First-principles data

Compound & Space group & System & Method & Remark & Result & experiment \\
\hline
HfTeSe4 & C2/m & atomically thin sheet, 2 layers & r2SCAN+D3(BJ) & - & hole effective mass (harmonic mean over directions) 0.223 m₀ & - \\
Sn4BiAs2 & C2/m & - & r²SCAN & - & mean atomic volume 27.3 Å³ per atom & - \\
Ga6Ge5 & R-3c & neutral antisite Ge on the Ga sublattice, 44-atom cell, Ga-rich & GAM & doubtful: it includes the strain energy of another functional's geometry & formation energy E_f 0.35 eV & - \\
Ga2SiGeO6 & P31m & - & r²SCAN & - & hole effective mass (harmonic mean over directions) 1.023 m₀; mixing energy relative to GaGeO3 and GaSiO3 in the P-31m structure -13.33 meV atom⁻¹ & - \\
FePt5Ni6 & Immm & - & PBEsol & - & calculated bandgap 0.00 eV & - \\
KAs & P212121 & - & PBEsol & - & mean atomic volume 30.7 Å³ per atom & volume 31.13 Å³/atom (293 K, diffraction) \\
ScNi2P2 & P-3m1 & neutral Ni-on-P antisite, 30-atom cell & PBEsol & - & density of states within about 0.4 eV of the Fermi energy 0.694 states/eV per atom & - \\
(010)-oriented KBr2 surface & C2/m & 9.8 Å film & TASK & - & IP 6.55 eV & - \\